compound & symmetry & case & theory & remark & result & experiment \\
\hline
InGeP & P6_3mc & -4.5% biaxial strain in the (11-20) plane & LDA & - & density of states within about 0.2 eV of the Fermi level 0.330 states/eV per atom & - \\
In3LiRh2Y3 & P-62m & - & PBEsol & - & density of states within about 0.2 eV of the Fermi level 0.585 states/eV per atom & - \\
PtNi2Ti & P4/mmm & -1.5% biaxial strain in the (001) plane & PBEsol & - & volume 12.3 Å³/atom & - \\
BeMnS2 & I-42d & at 3 GPa & r²SCAN & - & change in volume -3.618 % & - \\
TiWCo9Cu & R3m & +1.5% uniaxial strain along [1-100], other dimensions held & r²SCAN & doubtful & magnetic moment 0.86 μB/atom & - \\
Al4In2As5P & P3m1 & - & HSE06 & - & calculated smallest direct gap 1.466 eV & - \\
ordered Sn0.5Si0.375Ge0.125 & P3m1 & +1.5% biaxial strain in the (0001) plane & GFN1-xTB (tight binding) & - & energy relative to the unstrained cell 3.780 meV/atom; mean in-plane stress, positive in tension 1.066 GPa & - \\
AuNi2Te6 & P-31m & - & PET-OMat-S (machine-learned potential) & - & bulk modulus 56 GPa & - \\
PbTi3 & I4/mmm & - & PET-OMAD-S (machine-learned potential) & - & lowest optical phonon at the zone centre (negative if imaginary) 131.0 cm⁻¹ & - \\
Ti4Se3S & C2 & - & GFN1-xTB (tight binding) & without LO-TO splitting & highest zone-center phonon 268 cm-1 & - \\
CdI3 & C2 & +2.4% biaxial strain in the (100) plane, other dimensions held & r²SCAN & doubtful & electron effective mass 1.32 m_e & - \\
Mo3S2Te4 & P3m1 & at 4.5 GPa & rev-vdW-DF2 & - & volume 21.5 Å³/atom & - \\
NbHfSr2O6 & P4/mmm & - & optB88-vdW & - & density of states within about 0.2 eV of the Fermi level 0.248 states/eV per atom & - \\
ZnMn6SiN2 & P4/mmm & - & r²SCAN & doubtful & volume 12.3 Å³/atom & - \\
CeRuSbO & P4/nmm & - & PBEsol & - & lowest optical phonon at the zone centre (negative if imaginary) 74.97 cm⁻¹ & - \\
La2CuAu3Sn4 & P-4m2 & - & PBEsol & - & formation energy -0.61 eV/atom & - \\
Cu2CdSnS4 (copper cadmium tin sulphide) & Aem2 & - & HSE06 & - & calculated band gap 0.00 eV & Cu2CdSnS4 (I-42m): band gap = 1.38 eV \\
C8H4N2Se2 & P2_1/c & on the lattice of C8H4N2S2 & HSE06+D3 & - & calculated smallest direct gap 3.667 eV; hole mass (harmonic mean over directions) 2.672 m_e & - \\
purple plague (AuAl2) & Fm-3m & +2% uniaxial strain along [110], other dimensions held & TM & - & density of states within about 0.2 eV of the Fermi level 0.306 states/eV per atom; mean Fermi velocity 10.74 10⁵ m/s; energy relative to the unstrained cell 3.424 meV/atom; uniaxial stress, positive in tension 3.163 GPa & - \\
MgIrLi2 & P4/mmm & - & optB86b-vdW & without LO-TO splitting & highest zone-center phonon 448 cm-1 & - \\
PtPdFe2Te8 & C2/m & +1% biaxial strain in the (001) plane & PBEsol & - & strain normal to the (001) plane -0.763 % & - \\
AuRu3Hf8 & P4/mmm & - & PBEsol & - & calculated band gap 0.00 eV & - \\
CoFeCr6B4 & Amm2 & - & PBEsol & - & volume 8.9 Å³/atom & - \\
NaF5 & I41/amd & at 20 GPa & r²SCAN & - & onset of strong absorption (10 per μm) 1.185 eV; reflectance at 589 nm 88.25 %; refractive index at 589 nm 0.456; extinction coefficient at 589 nm 3.659; refractive index at 193 nm 0.491; extinction coefficient at 193 nm 0.197 & - \\